Computed values

## ε1-Cu3Ge (Pmmn)
DFT (r2SCAN) results
lattice constant a: 4.178 Å
lattice constant b: 5.237 Å
lattice constant c: 4.529 Å
density: 8.823 g/cm³
mean distance to the nearest neighbour: 2.570 Å
shortest distance from Ge to its first shell of neighbours: 2.566 Å
experimental value: a = 4.2 Å (on the paper's own axes)

## Pb2ZnSnTe4 (P4/mmm, tetragonal), at 1 gigapascals
DFT (r2SCAN) results
lattice constant a: 4.470 Å
lattice constant c: 12.46 Å
density: 7.397 g/cm³
mean distance to the nearest neighbour: 3.009 Å
shortest distance from Pb to its first shell of neighbours: 3.043 Å
longest distance from Pb to its first shell of neighbours: 3.186 Å